Simulation summary

Task: estimate the PBE result for LiO4I in I41/a.
Answer: isotropic shear modulus μ (Hill approximation) 9.73 GPa, E<sub>VRH</sub> 23.83 GPa, c<sub>11</sub> 49.31 GPa, c<sub>12</sub> 27.28 GPa and c<sub>13</sub> 11.61 GPa

Task: estimate the PBE result for Mo<sub>3</sub>N<sub>2</sub>Ta in C2/m, no. 12.
Answer: DOS near E<sub>F</sub> (about ±0.4 eV) 0.531 states/eV per atom

Q: What does PBEsol give for a two-dimensional structure of antimony(III) iodide (remark: without LO-TO splitting)?
A: The highest phonon wavenumber at q = 0 (without LO–TO splitting) is 181 cm-1.

Task: estimate the PBEsol result for PbSnTe<sub>2</sub> in Pmma, no. 51 (-1% biaxial strain in the (001) plane).
Answer: mean atomic volume 32.4 A^3/atom

Q: What does PBEsol give for Hg5S3Se2 in I-4m2?
A: The calculated band gap is 0.00 eV.

Task: estimate the PBE+D3(BJ) result for SSb<sub>2</sub>Te<sub>2</sub> in R3m, no. 160 (remark: without LO-TO splitting).
Answer: highest phonon wavenumber at q = 0 (without LO–TO splitting) 210 cm-1

Task: estimate the HSE06 result for LiZn2O3 in C2/c.
Answer: calculated band gap 0.00 eV

Q: What does r²SCAN give for ordered Hf<sub>0.75</sub>Zr<sub>0.25</sub>O<sub>2</sub> in P-42m, no. 111 (-2.25% biaxial strain in the (001) plane)?
A: The cell parameter a is 4.953 Å, the c-axis length is 5.269 Å, the theoretical density is 9.694 g/cm3, the average nearest-neighbour interatomic distance is 2.036 Å, the minimum first-shell distance around Zr is 2.051 Å and the distance from Zr to its farthest first-shell neighbor is 2.051 Å.

Task: estimate the PBEsol result for ilmenite-type magnesium metagermanate.
Answer: theoretical density 4.908 g/cm3, average nearest-neighbour interatomic distance 1.904 Å, cell parameter a 4.965 Å, c-axis length 13.78 Å and shortest interatomic distance involving Mg 2.024 Å
In the lab, it shows a density of 4.97 g/cm³ (ilmenite) and a = 4.932, c = 13.723 Å (ilmenite, 40 K, X-ray powder diffraction).

Task: estimate the PBEsol result for Ca<sub>2</sub>LiO<sub>6</sub>Re in Fm-3m, no. 225.
Answer: isotropic shear modulus μ (Hill approximation) 59.57 GPa, E<sub>VRH</sub> 151.7 GPa, c<sub>11</sub> 181.5 GPa, c<sub>12</sub> 76.40 GPa and c<sub>44</sub> 64.77 GPa

Q: What does r²SCAN give for AlGaO<sub>4</sub>Zn in R3m, no. 160 (remark: doubtful: it includes the strain energy of another functional's geometry)?
A: The ΔH<sub>f</sub> is -2.30 eV per atom.

Q: What does mBJ give for BiO<sub>6</sub>Sn<sub>2</sub>Ta in Pmm2, no. 25?
A: The calculated direct gap E<sub>g</sub>,dir is 2.701 eV.

Task: estimate the vdW-DF-C09 result for Ag<sub>2</sub>IInN<sub>2</sub> in I-4m2, no. 119 (+1.5% biaxial strain in the (001) plane).
Answer: mean atomic volume 17.9 A^3/atom

Task: estimate the PBEsol result for AlGaO<sub>6</sub>V<sub>2</sub> in R3, no. 146.
Answer: ΔH<sub>f</sub> -2.40 eV per atom

Task: estimate the PBE result for zirconium(III) nitride in P6<sub>3</sub>/mmc, no. 194 (+1.5% biaxial strain in the (10-10) plane) (remark: without LO-TO splitting).
Answer: highest phonon wavenumber at q = 0 (without LO–TO splitting) 587 cm-1

Q: What does AM05 give for HgSiN2 in P3m1 (at 5 GPa) (remark: doubtful)?
A: The DOS near E<sub>F</sub> (about ±0.2 eV) is 0.081 states/eV per atom.

Task: estimate the PET-MAD-S 1.6+D3(BJ) (machine-learned potential) result for copper monochloride in P4/nmm, no. 129.
Answer: mean atomic volume 18.6 A^3/atom
As measured, CuCl (P63mc) has a volume of 21.25 Å³/atom (diffraction).

Task: estimate the PBE+D3(BJ)+SOC result for berndtite (stannic sulfide) in P-3m1, no. 164 (remark: doubtful: it includes the strain energy of another functional's geometry).
Answer: ΔH<sub>f</sub> -0.53 eV per atom
Experimentally, it has a formation enthalpy of -167 kJ/mol (298 K).

Task: estimate the PBE result for CNTaW in R3m, no. 160.
Answer: mean atomic volume 10.9 A^3/atom

Q: What does PET-MAD-S 1.6+D3(BJ) (machine-learned potential) give for ordered HgSe<sub>0.25</sub>Te<sub>0.75</sub> in R3m, no. 160?
A: The lowest optical-branch frequency at the BZ center (negative for an imaginary mode) is 12.22 cm-1.

Task: estimate the PET-OMat-S+D3(BJ) (machine-learned potential) result for AlGa<sub>5</sub>N<sub>6</sub> in P3m1, no. 156.
Answer: mean atomic volume 11.3 A^3/atom

Q: What does PBE give for AsO<sub>8</sub>TaY<sub>2</sub> in Cm, no. 8?
A: The mean atomic volume is 12.4 A^3/atom.

Q: What does PBEsol give for HfNi<sub>3</sub>Zr<sub>2</sub> in Amm2, no. 38 (+3.6% uniaxial strain along [100])?
A: The calculated band gap is 0.00 eV.

Q: What does HSE06@PBE give for MoSTe in R3m, no. 160?
A: The calculated direct gap E<sub>g</sub>,dir is 2.010 eV.

Task: estimate the PBE result for AuAg3In4 in P3m1 (remark: doubtful: it includes the strain energy of another functional's geometry).
Answer: ΔH<sub>f</sub> 0.04 eV per atom

Task: estimate the optB88-vdW result for Ta2O5 in Pmm2.
Answer: hole effective mass m<sub>h</sub>* harmonically averaged over directions 1.804 m₀

Task: estimate the PBEsol result for FeLa<sub>2</sub>O<sub>6</sub>Sc in P4/mmm, no. 123 (at 20 GPa).
Answer: DOS near E<sub>F</sub> (about ±0.2 eV) 0.325 states/eV per atom and spin polarization near E<sub>F</sub> -79.74 %

Task: estimate the PET-OMat-S (machine-learned potential) result for dimagnesium silicate in Fd-3m, no. 227 (-1% biaxial strain in the (001) plane).
Answer: mean atomic volume 9.5 A^3/atom
Experimentally, unstrained Mg2SiO4 (Fd-3m) has a volume of 9.36 Å³/atom (diffraction).

Task: estimate the SevenNet-0 (machine-learned potential) result for a sheet of NbWS2Se2 (-1.5% biaxial strain in its plane).
Answer: strain energy 5.328 meV/atom and mean in-plane stress (σ<sub>xx</sub> + σ<sub>yy</sub>)/2 (negative in compression) -1.824 N/m

Task: estimate the PBE result for KLiNb2O6 in R3 (-3% biaxial strain in the (0001) plane).
Answer: cell parameter a 5.196 Å, c-axis length 19.23 Å, theoretical density 3.633 g/cm3, average nearest-neighbour interatomic distance 1.966 Å, minimum first-shell distance around K 2.693 Å and distance from K to its farthest first-shell neighbor 2.829 Å

Task: estimate the LDA (VWN) result for AlBN2 in P-6m2 (at 6 GPa).
Answer: hole effective mass m<sub>h</sub>* harmonically averaged over directions 1.717 m₀

Task: estimate the HSE06@PBE result for a two-dimensional structure of Sb<sub>2</sub>SnTe<sub>4</sub>.
Answer: calculated direct gap E<sub>g</sub>,dir 1.039 eV